DFT results

* KCuZrS3 (Cmcm): HSE06 calculated band gap 1.49 eV [measured: optical gap 1.4 eV (at an unstated temperature, by diffuse reflectance, on a powder)]
* LiTl (Cmce): r2SCAN calculated band gap 0.00 eV